Calculated properties

Calculations on a Zn(As) center in Ti4As3 (#220) (sublattice concentration 1/12) with DFT (r2SCAN) yield a lattice parameter a of 7.663 Å, a ⟨d_NN⟩ (dopant site, 8-fold coordination) of 2.696 Å and a relative change in mean atomic volume of -0.211 %. Calculations on In2Ga4P3As3 (#1) with DFT (r2SCAN) yield a lattice parameter a of 4.011 Å, a lattice parameter b of 6.636 Å and a lattice constant c of 10.68 Å. With DFT (PBEsol), we obtain for KCuH2 (C2/m) a lattice parameter a of 11.05 Å, a lattice parameter b of 4.617 Å, a lattice constant c of 5.607 Å, a crystal density of 2.810 g/cm3, an average nearest-neighbor distance of 1.979 Å and a β (conventional cell) of 120.2 deg. With DFT (r2SCAN), we obtain for Ta2GaC MAX phase (#194) a lattice parameter a of 3.105 Å and a lattice constant c of 13.57 Å. As measured, it has a = 3.104, c = 13.57 Å (cell quoted from ICSD 617926). Calculations on a S(Te) center (site 2 of 2) in Ba4SeTe3 (#47) (sublattice concentration 1/12) with hybrid DFT (HSE06) yield a lattice parameter a of 4.873 Å, a lattice parameter b of 6.920 Å, a lattice constant c of 9.779 Å, a ⟨d_NN⟩ (dopant site, 6-fold coordination) of 3.318 Å and a relative change in mean atomic volume of -1.686 %. Calculations on La2Pd3AuAs4 (#115) with DFT (r2SCAN) yield a lattice parameter a of 4.512 Å and a lattice constant c of 9.907 Å. With DFT (PBEsol), we obtain for Si substituting for In (next to 2 Ga and 10 In) in In6Ga (C2/m) (1 in 24) a lattice parameter a of 10.50 Å, a lattice parameter b of 4.227 Å, a lattice constant c of 7.757 Å, a ⟨d_NN⟩ (dopant site, 12-fold coordination) of 3.236 Å and a relative change in mean atomic volume of -1.165 %. With DFT (r2SCAN), we obtain for an As(Se) center (site 3 of 3) in a sheet of Pt3TeS2Se3 (sublattice concentration 1/9) a lattice parameter a of 3.703 Å, a lattice parameter b of 19.27 Å, a separation of the outermost nuclei along the surface normal of 2.841 Å, a ⟨d_NN⟩ (dopant site, 3-fold coordination) of 2.460 Å and a relative change in area per atom of 0.825 %.